Computed values

With DFT (PBEsol), we obtain for PaP (space group No. 225) a resistivity at 300 K of a square wire 8 nm wide of 18.5 μΩ cm.

Calculations on Na2Ca3Al2F14 (space group I213) with r²SCAN+rVV10 yield a formation energy of -3.92 eV per atom.

With r²SCAN+rVV10, we obtain for LiSbS2 (space group No. 227) a density of 3.97 g/cm³ and a cohesive energy of 3.39 eV/atom.

With r2SCAN meta-GGA, we obtain for CuBe (space group Cmcm) a density of 6.24 g/cm³, a cohesive energy of 3.91 eV/atom and a states at Fermi level of 0.235 per eV per atom.

With r²SCAN+rVV10, we obtain for Rb2CuRhCl6 (space group P-3m1) a density of 3.79 g/cm³, an energy above competing phases of 12 meV/atom and a cohesive energy of 3.40 eV/atom.

Calculations on CoCuBe2 (space group No. 123) with isotropic Eliashberg theory in r²SCAN yield a superconducting temperature by isotropic Eliashberg theory in r2SCAN of 0.0 K.

Calculations on FePdBe2 (space group I4/mmm) with r2SCAN meta-GGA yield a formation energy of -0.23 eV per atom.

With r²SCAN+rVV10, we obtain for AuI2Cl (space group No. 92) (no spin) a formation energy of -0.18 eV per atom.

With HSE06 hybrid DFT, we obtain for SrIrH7 (space group No. 11) a calculated least direct gap of 3.92 eV.

With DFT (PBEsol), we obtain for YPd2Be3 (space group No. 47) a magnetic moment of 0.00 μB per atom.

With DFT (PBEsol), we obtain for Ca3Pd (space group Cmcm) a density of 3.12 g/cm³ and a states at Fermi level of 0.48 per eV per atom.

Calculations on BaPbSnO3 (space group No. 11) with r2SCAN meta-GGA yield a volume of 23.6 Å³ per atom.

With r²SCAN+rVV10, we obtain for defect stannite ZnIn2Se4 a volume of 26.9 Å³ per atom. Measurements on ZnIn2Se4 (I-4) find a volume of 26.60 Å³/atom (diffraction).

Calculations on LaIrP (space group No. 194) with r2SCAN meta-GGA yield a volume of 20.8 Å³ per atom.

Calculations on LaYO3 (space group No. 161) with DFT (PBE) yield a formation energy of -3.46 eV per atom.

With r2SCAN meta-GGA, we obtain for LaTaON2 (space group No. 5) a volume of 13.3 Å³ per atom.